According to r2SCAN meta-GGA, rhombohedral Ag3AsS3 (silver thioarsenite) [#161] has a formation energy of -0.17 eV per atom. Experiment gives it a formation enthalpy of -111 kJ/mol (by high-temperature calorimetry).